Si2C3 in C2/m, +1% uniaxial strain along [100] by hybrid DFT (HSE06) → theoretical direct band gap 2.655 eV
VNi2Se6 in C2/m, monoclinic by r²SCAN+rVV10 → calculated density 5.923 g/cm³, average nearest-neighbor distance 2.390 angstrom, unit-cell parameter a 11.66 angstrom, b lattice parameter 3.446 angstrom, lattice parameter c 9.935 angstrom, conventional unit cell angle β 115.6 °
C24H56BiI9N4 in P-1, +1.5% uniaxial strain along [010] by r²SCAN+SOC → conduction-band effective mass 3.13 m0
Mn4ZrFe5 in P4/mmm, at 6 GPa by N12 → magnetic moment 1.2 μB/atom
TiS2 in C2/m, monoclinic by GFN1-xTB (tight binding) → ΘD (elastic) 370.3 K; vs experiment: TiS2 (P-3m1): Debye temperature = 234 K (powder, calorimetric, from T^3 term, counting one atom per formula unit, low-temperature heat capacity)
Co4Al3Si in R3, rhombohedral, applied [1-100]–[0001] shear of +5.4% by hybrid DFT (HSE06) → theoretical electronic band gap 0.0 eV
CoTaMo4 in Cmmm, orthorhombic, using the TiTaMo4 cell parameters by DFT (r2SCAN) → magnetic moment 0.4 μB/atom
Ti2SiGe in Pmmm, +3% shear strain between [001] and [100] by LAK → density of states N(E) averaged over approximately EF ± 0.2 eV 0.522 states/eV per atom, average electron speed at the Fermi level 3.968 10⁵ m/s, strain energy 2.958 meV/atom, shear stress 1.989 GPa
InBNSb in P3m1, trigonal by DFT (r2SCAN) → density of states N(E) averaged over approximately EF ± 0.2 eV 0.201 states/eV per atom
WMoN2 in P-6m2, hexagonal by DFT (r2SCAN) → bulk modulus K 376 GPa
C10H10Cl4N2Pt in C2/m, monoclinic, under 2 GPa pressure by r²SCAN+D3(BJ) → V/N 11 Å3/atom; vs experiment: C10H10Cl4N2Pt (C2/m) at ambient pressure: volume = 11.74 Å³/atom (173 K, diffraction)
Co4Ni3Ga in I4/mmm, tetragonal by DFT (r2SCAN) (remark: doubtful: it includes the strain energy of another functional's geometry) → ΔEf -0.1 eV/atom